Task: estimate the HSE06 result for Al4Ge3O12 (space group C2/m).
Answer: calculated E$_{g}$ 4.9 eV

Task: estimate the r2SCAN result for ScMgAu$_{2}$ (space group Fm$\bar{3}$m, cubic).
Answer: calculated E$_{g}$ 0.0 eV

Q: What does r2SCAN give for LiBa3CeMgCd4As7 (space group R3m)?
A: The calculated E$_{g}$ is 0.1 eV.

Task: estimate the DD-r²SCANH with spin-orbit coupling result for BaAl$_{2}$Sb$_{2}$O$_{7}$ (space group R32, rhombohedral).
Answer: calculated E$_{g}$ 5.7 eV

Task: estimate the HSE06 result for Tl2CaTe2 (space group R-3m).
Answer: calculated E$_{g}$ 1.0 eV

Task: estimate the DD-RSH-CAM with spin-orbit coupling result for BaYAlTiO$_{6}$ (space group Cm, monoclinic).
Answer: calculated E$_{g}$ 4.9 eV

Q: What does HSE06 give for Zn$_{2}$GaO$_{2}$N (space group Cmc2$_{1}$, orthorhombic)?
A: The calculated E$_{g}$ is 2.4 eV.

Q: What does HSE06 give for KIn3Se3 (space group Pnnm)?
A: The calculated E$_{g}$ is 1.4 eV.

Q: What does r2SCAN give for Li$_{2}$B$_{4}$O$_{7}$ (space group I4$_{1}$cd, tetragonal)?
A: The calculated E$_{g}$ is 6.6 eV.
As measured, it has an optical gap of 7.3 eV (absorption edge).

Q: What does HSE06 give for Bi2Ga4O9 (space group Pbam)?
A: The calculated E$_{g}$ is 4.2 eV.
In experiments on it, the band gap is 2.75 eV (powder).

Q: What does r²SCAN+rVV10 give for Ga$_{8}$Ge$_{2}$As$_{8}$H$_{9}$Cl$_{8}$F (space group P3m1, trigonal)?
A: The calculated E$_{g}$ is 1.1 eV.

Task: estimate the HSE06 result for PdGeO$_{4}$ (space group Cmmm, orthorhombic).
Answer: calculated E$_{g}$ 0.8 eV

Task: estimate the HSE06 result for Gd2AsO2 (space group Cmce).
Answer: calculated E$_{g}$ 1.2 eV

Q: What does DD-r²SCANH with spin-orbit coupling give for AlSb (space group Pm$\bar{3}$n, cubic)?
A: The calculated E$_{g}$ is 1.3 eV.
In experiments on AlSb (F-43m), the band gap is 1.68 eV (27 K).

Task: estimate the HSE06 result for SrCuTeF (space group P4/nmm, tetragonal).
Answer: calculated E$_{g}$ 2.5 eV

Task: estimate the HSE06 result for AgAsS (space group Pnma, orthorhombic).
Answer: calculated E$_{g}$ 0.6 eV